When ScNbCo2Sb2 (Pmn21) is calculated with MS0, the calculated maximum gap around the Fermi energy is 0.902 eV and the calculated HOMO-LUMO gap is 0.902 eV.

When Sc4In3AlN8 (Pm) is calculated with DD-RSH-CAM, the calculated maximum gap around the Fermi energy is 2.568 eV and the calculated HOMO-LUMO gap is 2.568 eV.

When a Se_{S} center in Mg3CdS4 (P-43m) (1 in 16) is calculated with HSE06 hybrid DFT, the calculated maximum gap around the Fermi energy is 3.623 eV and the calculated HOMO-LUMO gap is 3.623 eV.

When a neutral O vacancy (2-fold site) in NaBiHf2O6 (R3) (40-atom cell) is calculated with HISS, the calculated maximum gap around the Fermi energy is 2.437 eV and the calculated HOMO-LUMO gap is 2.437 eV.

When a neutral V_{Rb} center (next to 2 Br, 3 Cl and 1 H) in Rb4HCl2Br (P2/m) (32-atom cell) is calculated with HSE06 hybrid DFT, the calculated maximum gap around the Fermi energy is 4.306 eV, the net spin magnetization integrated over the cell is 1 μ_B and the largest on-site spin moment is 0.412 μ_B.

We ran r²SCAN0 on CdZnTe2 (R3m) and found that its calculated maximum gap around the Fermi energy is 2.649 eV and its calculated HOMO-LUMO gap is 2.649 eV.

We ran CAM-B3LYP on an Al_{B} center (site 1 of 6) in B8N3P4As (Pmm2) (1 in 32) and found that its calculated maximum gap around the Fermi energy is 3.670 eV and its calculated HOMO-LUMO gap is 3.670 eV.

In the lab, undoped HfTe5 (Cmcm) shows a band gap of 0.03 eV (single crystal, 185 K, ARPES). We ran r²SCANh on a vanadium-on-Hf substitution in HfTe5 (Cmcm) (1 in 6) (remark: doubtful) and found that its calculated maximum gap around the Fermi energy is 0.287 eV and its calculated HOMO-LUMO gap is 0.287 eV.

When a Co_{Cu} center in Cu2CdSnSeTe3 (Cm) (1 in 8) is calculated with HSEsol (remark: doubtful: the moment doesn't fit the electron count, so bands are partly filled on this k-mesh), the calculated maximum gap around the Fermi energy is 0.443 eV, the calculated HOMO-LUMO gap is 0.000 eV, the net spin magnetization integrated over the cell is 2.999 μ_B and the largest on-site spin moment is 2.431 μ_B.

We ran HSE06 hybrid DFT on an I_{Te} center in CdZn3S2Te2 (P-4m2) (1 in 8) and found that its calculated maximum gap around the Fermi energy is 1.564 eV and its calculated HOMO-LUMO gap is 0.000 eV.

Measurements on undoped As2Te3 (C2/m) find a band gap of 1.0 eV (298 K). We ran DFT-LDA on an Al_{Te} center (3-fold site) in β-As2Te3 (1 in 21) and found that its calculated maximum gap around the Fermi energy is 0.285 eV and its calculated HOMO-LUMO gap is 0.000 eV.

We ran HSE06 hybrid DFT on a neutral Ca_{Li} center in LiCaAs (P4/nmm) (24-atom cell) and found that its calculated maximum gap around the Fermi energy is 1.794 eV and its calculated HOMO-LUMO gap is 0.000 eV.

Experiment gives WSi2 (hexagonal, P6222) a band gap of 0.4 eV (film, resistivity vs temperature). We ran HSE06 hybrid DFT on a C_{Si} center in hexagonal WSi2 (1 in 18) and found that its calculated maximum gap around the Fermi energy is 0.244 eV and its calculated HOMO-LUMO gap is 0.244 eV.

We ran HISS on a 2D sheet of As2O3 and found that its calculated maximum gap around the Fermi energy is 5.655 eV and its calculated HOMO-LUMO gap is 5.655 eV.

We ran HSE06 hybrid DFT on an Ag_{Ca} center (8-fold site) in Ca4IrO6 (R-3c) (1 in 16) and found that its calculated maximum gap around the Fermi energy is 2.109 eV, its calculated HOMO-LUMO gap is 0.066 eV, its net spin magnetization integrated over the cell is 5 μ_B and its largest on-site spin moment is 0.761 μ_B.

As measured, undoped BaMoO4 (scheelite, I41/a) has an optical gap of 4.5 eV (powder, ball-milled 5 h at 500 rpm, crystallite size 24 nm, UV-Vis absorption). When a Li_{Mo} center in scheelite-type BaMoO4 (I4_1/a) (1 in 8) is calculated with RS-DDH (remark: doubtful), the calculated maximum gap around the Fermi energy is 2.546 eV.